lead bismuth hafnium oxide PbBi$_{2}$HfO$_{6}$ (space group R3) | HSE06+BSE | reflectance R at λ = 589 nm: 20.73 % | real part of the complex refractive index at 589 nm: 2.672
Ba2LaTaO6 (space group C2/m), +0.5% uniaxial strain along [100] | HSE06 hybrid DFT | theoretical E$_{g}$ (direct): 5.170 eV
YFe2Al2 (space group I4/mmm), no spin | AM05 (remark: doubtful: it includes the strain energy of another functional's geometry) | E − E$_{FM}$ (reference started ferromagnetic): 20.76 meV per Fe atom
SiCl$_{3}$ (space group R$\bar{3}$) | rev-vdW-DF2 | median energy of optical transitions: 9.070 eV
lead tin selenide PbSn$_{4}$Se$_{5}$ (space group R$\bar{3}$m) | PET-MAD-S 1.6 (machine-learned potential) | single-crystal elastic constant C44: 38.49 GPa | ν (Hill average): 0.281 | polycrystalline longitudinal sound velocity: 3.592 km/s | shear sound speed (polycrystalline): 1.982 km/s | Debye temperature derived from elastic moduli: 216.9 K
FeCo$_{2}$Pt$_{5}$ intermetallic (space group Cmmm) | EAM (force field) | volume per atom: 13.4 A^3/atom
C$_{10}$H$_{10}$Cl$_{4}$N$_{2}$Pt (space group C2/m) | rVV10 | volume per atom: 11.6 A^3/atom; vs lab value: volume = 11.74 Å³/atom (173 K, diffraction)
lutetium indium gallium nitride Lu$_{4}$InGaN$_{2}$ (space group P$\bar{6}$m2), on the lattice of Y4InGaN2 | HSE06 hybrid DFT | K$_{0}$: 73 GPa
A15 Nb3Pt (space group Pm-3n) | HSE06 hybrid DFT | ΔH$_{f}$: -0.50 eV/atom
Lu$_{2}$CN$_{2}$O$_{2}$ (space group P6$_{3}$/mmc) | GGA-PBEsol (remark: doubtful: the cell is unstable against strain in DFT) | shear modulus (VRH average): 30.42 GPa | Young's modulus (Voigt–Reuss–Hill average): 85.04 GPa | single-crystal elastic constant C11: 199.6 GPa | single-crystal elastic constant C12: 100.9 GPa | single-crystal elastic constant C13: 96.32 GPa | single-crystal elastic constant C33: 268.0 GPa
Ni$_{5}$AgIn$_{9}$ intermetallic (space group P31m) | GGA-PBEsol | DOS near E$_{F}$ (about ±0.4 eV): 0.304 states/eV per atom
WCo$_{3}$ intermetallic (space group R$\bar{3}$m) | SevenNet-l3i5 (machine-learned potential) | volume per atom: 11.6 A^3/atom; vs lab value: WCo3 (P63/mmc): volume = 11.69 Å³/atom (diffraction)
cobalt boride CoB (space group I4$_{1}$/amd), -1% biaxial strain in the (001) plane | GGA-PBEsol (remark: doubtful: the average over energy may be far from the value at the Fermi level itself, and can even change the other way) | DOS near E$_{F}$ (about ±0.2 eV): 0.703 states/eV per atom
ZnBi2PbO6 (space group R3) | GGA-PBEsol | volume per atom: 14.1 A^3/atom
NbV$_{5}$ intermetallic (space group Cmmm) | DFT-LDA | DOS near E$_{F}$ (about ±0.2 eV): 1.687 states/eV per atom
titanium chromium nitride TiCrN (space group P4/nmm) | HSE06 hybrid DFT | K$_{0}$: 293 GPa
Pb$_{4}$MgSeTe$_{4}$ (space group I4/mmm) | r2SCAN meta-GGA | median energy of optical transitions: 2.541 eV
CoRu2Sb (space group Fm-3m), +3% biaxial strain in the (111) plane | GGA-PBEsol | total magnetic moment per atom: 0.69 μ_B/atom
C6H8N10O10 (space group P-1), +1.6% biaxial strain in the (010) plane, other dimensions held | B3PW91 | theoretical bandgap energy: 3.97 eV
vanadium tungsten silicide V$_{6}$WSi (space group Pm$\bar{3}$) | GGA-PBEsol | volume per atom: 13.2 A^3/atom
lithium bismuth oxide LiBiO$_{2}$ (space group P4/nmm) | DD-RSH-CAM | theoretical E$_{g}$ (direct): 1.945 eV | median energy of optical transitions: 5.622 eV
ScPS$_{2}$Se$_{2}$ (space group P1) | PET-OMat-S (machine-learned potential) | K$_{0}$: 23 GPa
BaAuSn3 (space group I4mm), -3% biaxial strain in the (001) plane, other dimensions held | HSE06 hybrid DFT | theoretical bandgap energy: 0.00 eV
beryllium copper gallium selenide BeCuGaSe$_{3}$ (space group Cc), +1% biaxial strain in the (001) plane, other dimensions held | PBE0 | theoretical bandgap energy: 2.67 eV
copper germanide Cu$_{6}$Ge (space group R$\bar{3}$m), on the lattice of Cu6Sn | r2SCAN meta-GGA | DOS near E$_{F}$ (about ±0.2 eV): 0.287 states/eV per atom
wurtzite CdS (space group P6$_{3}$mc), +1% uniaxial strain along [1-100] | r2SCAN meta-GGA | volume per atom: 25.5 A^3/atom; vs lab value: unstrained CdS (P63mc): volume = 25.12 Å³/atom (diffraction)
RhCo$_{2}$Ir$_{2}$Al$_{5}$ intermetallic (space group P4/mmm) | HSE06 hybrid DFT (remark: doubtful) | lowest zone-centre optic mode frequency (negative when imaginary): 75.78 1/cm
sodium barium tantalum oxide NaBa$_{3}$Ta$_{2}$O$_{9}$ (space group P$\bar{3}$m1) | HSE06 hybrid DFT | ΔH$_{f}$: -2.77 eV/atom
Ti$_{2}$Ag$_{3}$ intermetallic (space group Cmcm) | HSE06 hybrid DFT | DOS near E$_{F}$ (about ±0.2 eV): 0.429 states/eV per atom | electron spin polarization in an energy window around E$_{F}$: -8.32 % | maximum spin magnetic moment on a single atom: 1.108 μ_B
PbHg$_{4}$SeTe$_{4}$ (space group Imm2) | HSE06 hybrid DFT | electron band mass: 0.28 m_e
rubidium niobium oxide RbNbO$_{3}$ (space group R3m) | MN15 | volume per atom: 13.3 A^3/atom; vs lab value: RbNbO3 (P-1): volume = 17.24 Å³/atom (diffraction)
Ta$_{2}$Cr$_{3}$Fe intermetallic (space group R$\bar{3}$m) | GGA-PBEsol | density ρ: 12.08 g cm⁻³ | mean nearest-neighbour (NN) spacing: 2.526 Å | unit-cell parameter a: 4.758 Å | cell parameter along the c axis: 12.07 Å | average nearest-neighbor distance at the 16-coordinate Ta site: 2.854 Å